1. FeB-type zirconium monosilicide: GGA-PBEsol cell volume per atom 17 Å^3/atom [experiment: volume 17.41 Å³/atom (diffraction)]
2. (11-1) Ba1 Se1 Te1 surface [Cc, no. 9]: r²SCAN+rVV10 surface formation energy 0.5 J m-2
3. Lu5 O54 Pb2 Ta17 [P1, no. 1]: r²SCANh cell volume per atom 12 Å^3/atom
4. Heusler Cu2HfAl [Fm-3m]: RPA on RPBE's orbitals, for r²SCAN's lowest face E_surf (RPA) 2.08 J m-2
5. Bi1 Sb1 Sc2 [P4/mmm, no. 123], slab: large: RPBE ΔE_H (RPBE) 0.65 eV, RPBE-calculated adsorption energy E_ads for CO -0.56 eV, DFT-RPBE adsorption energy of atomic hydrogen minus that of CO 1.20 eV
6. Mg1 Pd3 Sb1 Tl1 [P3m1, no. 156]: r²SCAN+rVV10 theoretical density 10.51 g/cc, decomposition energy ΔE_d (compound minus competing phases) 77 meV per atom, E_coh per atom 3.81 eV atom⁻¹, total DOS at the Fermi energy 0.29 per eV per atom
7. (0001) Co3 Zn4 surface [P-3m1, no. 164], slab: large: RPBE ΔE_C (RPBE) 4.92 eV, ΔE_O (RPBE) 0.81 eV, RPBE adsorption energy difference E_ads(C) − E_ads(O) 4.11 eV
8. antifluorite potassium selenide: HSE cell volume per atom 38 Å^3/atom [experiment: volume 37.69 Å³/atom (diffraction)]
9. Ba2 Nb2 O7 [Pnma, no. 62]: r²SCAN+rVV10 theoretical density 5.94 g/cc, decomposition energy ΔE_d (compound minus competing phases) 17 meV per atom, E_coh per atom 6.66 eV atom⁻¹
10. Ge1 Ir1 Sn2 [P21/c, no. 14]: r²SCAN magnetization M 0.0 Bohr magnetons per atom
11. La2Mg3Si3O12 [I41/acd]: r²SCAN ΔH_f -3.2 eV atom⁻¹
12. Si5C5H2 [Cmc21, no. 36]: HSE calculated lowest direct bandgap 2.56 eV